Calculated properties

With HSE06+D3, we obtain for Br1 N1 O1 (Pnma) a calculated direct band gap of 2.93 eV, a volumetric mass density of 2.61 g/cm³ and an energy relative to competing phases of 247 meV atom⁻¹.

With r2SCAN, we obtain for RbClO4 (Pnna) a cell volume per atom of 17.9 Å³/atom. Experimentally, RbClO4 (Pnma) has a volume of 16.82 Å³/atom (diffraction).

Calculations on Cs2 F5 Mn1 (Cmc21) with PBE+U yield a cell volume per atom of 23.6 Å³/atom.

With r2SCAN, we obtain for C2 U1 V1 (Pnma) a magnetic moment of 0.00 Bohr magnetons per atom.

Calculations on Li6 Mn3 O16 Sn5 (P2/m) with r2SCAN+U yield a volumetric mass density of 5.19 g/cm³ and an energy relative to competing phases of 74 meV atom⁻¹.

Calculations on In1 Mg1 Sc2 (Fm-3m) with r2SCAN yield a cell volume per atom of 22.3 Å³/atom.

Calculations on NiPd2Au (P4/mmm) with r2SCAN yield a formation energy per atom of 0.01 eV atom⁻¹.

With PBE, we obtain for Ge1 Ni1 Sr1 (Pnma) a magnetic moment of 0.00 Bohr magnetons per atom.

With r2SCAN, we obtain for UPtB4 (Cmmm) a site magnetic moment (max.) of 1.79 Bohr magnetons, a saturation magnetisation μ_0M_s of 0.00 T, an absolute spin polarisation at the Fermi level of 0.0 % and a min(E_non-FM) − EFM of -13 meV per magnetic atom.

Calculations on monoclinic Li3BN2 (compare: elements) with RPBE yield a RPBE equilibrium volume of 9.88 Å³/atom and an E_form (GGA-RPBE) of -0.744 eV atom⁻¹. When Li3BN2 (P42/mnm) is measured, the volume is 9.45 Å³/atom (diffraction) and the formation enthalpy is -534.5 kJ/mol (high-temperature oxide melt drop solution calorimetry).

With r2SCAN+rVV10, we obtain for cubic HgTe (F-43m) an energy liberated on incorporation of O2 of 3.04 eV per molecule and an O2 mass uptake (step 1) of 9.7 %.

With r2SCAN, we obtain for As3 Mn3 Ni2 Pd1 (Amm2) a magnetic moment of 0.00 Bohr magnetons per atom.

Calculations on Hg1 Pt1 S2 (P21/c) with r2SCAN yield a formation energy per atom of -0.38 eV atom⁻¹.

With r2SCAN, we obtain for NaBC4N4 (Fd-3m) a calculated direct band gap of 7.07 eV.

Calculations on Au2 Ba2 S1 Te2 (R-3m) with PBE yield a volumetric mass density of 6.78 g/cm³, a cohesive energy per atom of 3.65 eV atom⁻¹ and a Fermi-level density of states of 0.03 per eV per atom.

With HSE06, we obtain for Cu1 F6 Li1 Ru1 (C2) a calculated electronic band gap of 2.17 eV.

With r2SCAN, we obtain for Pd1 Ti3 (Pm-3n) a volumetric mass density of 6.43 g/cm³, an energy relative to competing phases of -3 meV atom⁻¹, a cohesive energy per atom of 4.88 eV atom⁻¹ and a Fermi-level density of states of 0.86 per eV per atom.

With r2SCAN+rVV10, we obtain for Cl4 F8 Mn3 Rb4 (I4/mmm) a formation energy per atom of -2.52 eV atom⁻¹.

With rev-vdW-DF2, we obtain for Nd1 Se1 Te2 (Cmcm) (remark: 4f moments left out) a magnetic moment of 0.00 Bohr magnetons per atom.

Calculations on RbFeVO4 (I-4) with r2SCAN yield a volumetric mass density of 3.35 g/cm³ and a cohesive energy per atom of 5.25 eV atom⁻¹.

Calculations on Ti2GeO6 (P42/mnm) with DD-r2SCANH with spin-orbit coupling yield a calculated electronic band gap of 3.29 eV.

With r2SCAN, we obtain for NiAs-type MnSb a volumetric mass density of 6.79 g/cm³, an energy relative to competing phases of -22 meV atom⁻¹, a cohesive energy per atom of 3.12 eV atom⁻¹ and a Fermi-level density of states of 0.41 per eV per atom. Experiment gives MnSb (P63/mmc) a density of 6.9 g/cm³.

Calculations on Fe1 In1 O6 Zn3 (R3m) with r2SCAN+U yield a cell volume per atom of 11.9 Å³/atom.

Calculations on Ir2 Ru1 Sn2 Ti2 (R3m) with PBE yield a volumetric mass density of 11.12 g/cm³, an energy relative to competing phases of -54 meV atom⁻¹ and a cohesive energy per atom of 6.11 eV atom⁻¹.